Computed values

With r²SCAN, we obtain for Ru1 Zn7 (Fm-3m, No. 225) (uniaxial strain ε = +2% along [001]) (remark: doubtful) an E_strained − E_unstrained of 1.971 meV atom⁻¹.

Calculations on Cr4 Ga1 Zn1 (P4/nmm, No. 129) with r2SCAN+rVV10 (remark: not the ground state; doubtful) yield a spin polarization ratio near the Fermi energy of -0.45 % and a largest atomic spin magnetic moment of 2.791 μ_B.

As measured, unstrained B2O3 (P3121) has a volume of 9.05 Å³/atom (diffraction). With MACE-MPA-0 (machine-learned potential), we obtain for alpha-boron trioxide (P3₁21, No. 152) (uniaxial strain ε = +3% along [0001]) a mean atomic volume of 10 A^3/atom.

Calculations on Mg2 Ni2 Si3 (C2/m, No. 12) with HSE06 (remark: doubtful: it includes the strain energy of another functional's geometry) yield an E_form of -0.4 eV per atom.

With r2SCAN+D3(BJ), we obtain for Pt3 S3 Se2 Te1 (P3m1, No. 156) (biaxial ε_∥ = -1%, (0001) plane) a cell parameter a of 3.662 angstrom, a unit-cell edge length c of 15.59 angstrom, a crystallographic density D_x of 8.872 g/cm³, an average nearest-neighbour interatomic distance of 2.464 angstrom, a shortest Pt nearest-neighbour distance of 2.425 angstrom and a largest Pt–ligand distance in the first coordination shell of 2.601 angstrom.

With PET-OMat-S (machine-learned potential), we obtain for BaAlCuTe2Se (Cmc21) a bulk modulus K of 19 GPa.

Calculations on Ba1 Pd1 Sn2 (Cmcm, No. 63) with PBEsol yield a mean atomic volume of 27 A^3/atom.

Calculations on Al1 Fe1 La2 S6 (Fm-3m, No. 225) with r2SCAN+rVV10 yield a density of states within about 0.2 eV of the Fermi energy of 0.452 states/eV per atom, a spin polarization ratio near the Fermi energy of -24.49 % and a largest atomic spin magnetic moment of 3.218 μ_B.

With rVV10, we obtain for C18H14N2S4 (P21/c) (+1% biaxial strain in the (100) plane, other dimensions held) (remark: doubtful) a harmonic average of the effective mass of holes over crystal directions of 4.670 m_e.

Calculations on Bi2 Ni8 P1 (Immm, No. 71) with PBEsol yield a lowest zone-center optical phonon frequency (negative if imaginary) of 64.38 cm-1.

Calculations on Mn2FeAs (F-43m) (+3% biaxial strain in the (110) plane) with LDA yield a mean atomic volume of 11 A^3/atom.

Calculations on Cu3 S5 Se1 Y3 (P31m, No. 157) with HSE06 yield a calculated smallest direct gap of 2.980 eV and a harmonic average of the effective mass of holes over crystal directions of 1.243 m_e.